DFT results

## K2B2S7 [C2/c]
r2SCAN+rVV10 results
bulk modulus B: 24 GPa

## Hg24Cd7CoSe32 [Cm]
r2SCAN+rVV10 results
bulk modulus B: 53 GPa

## BaCo2In9 [P6/mmm]
r2SCAN+rVV10 results
bulk modulus B: 68 GPa

## calcium nitride [C2/m]
r2SCAN+rVV10 results
bulk modulus B: 77 GPa

## MgSn3Br8 [R-3m]
r2SCAN+rVV10 results
bulk modulus B: 17 GPa

## ZrRhZn [Cmcm]
r2SCAN results
bulk modulus B: 157 GPa

## Rh3BSb [P63/m]
r2SCAN results
bulk modulus B: 148 GPa

## CsSn2Br5 [I4/mcm]
r2SCAN+rVV10 results
bulk modulus B: 15 GPa

## ScTaGe [P4/nmm]
r2SCAN+rVV10 results
bulk modulus B: 130 GPa

## Mg36Ir17Au [P4/mmm]
r2SCAN results
bulk modulus B: 82 GPa

## BaNi2Cd [Pmma]
r2SCAN results
bulk modulus B: 45 GPa

## Gd3(BO3)2F3 [C2/c]
r2SCAN results
bulk modulus B: 137 GPa

## Cu2ZnSiTe2S2 [C2]
r2SCAN results
bulk modulus B: 65 GPa

## ordered TmGe0.75Si0.25 [Pmm2]
r2SCAN results
bulk modulus B: 94 GPa

## YInS3 [P21/m]
r2SCAN results
bulk modulus B: 38 GPa

## Rh3S8 [R-3]
r2SCAN results
bulk modulus B: 108 GPa

## Ca4Ga2N [I41/amd]
r2SCAN results
bulk modulus B: 49 GPa

## TmNi2P2 [I4/mmm]
r2SCAN results
bulk modulus B: 165 GPa

## Ca2MgIrO6 [P21/c]
r2SCAN results
bulk modulus B: 148 GPa

## gahnite (zinc aluminate)
r2SCAN results
bulk modulus B: 213 GPa
experiment: bulk modulus = 201.7 GPa (normal spinel, high-pressure powder X-ray diffraction)

## Cr3Ni12Zn [P4/mmm]
r2SCAN results
bulk modulus B: 194 GPa

## Hf3Se2 [P63/mmc]
r2SCAN+D4 results
bulk modulus B: 131 GPa

## HfNbB2 [Amm2]
r2SCAN+rVV10 results
bulk modulus B: 237 GPa

## Cu3Au-type Pt3Cd
r2SCAN results
bulk modulus B: 211 GPa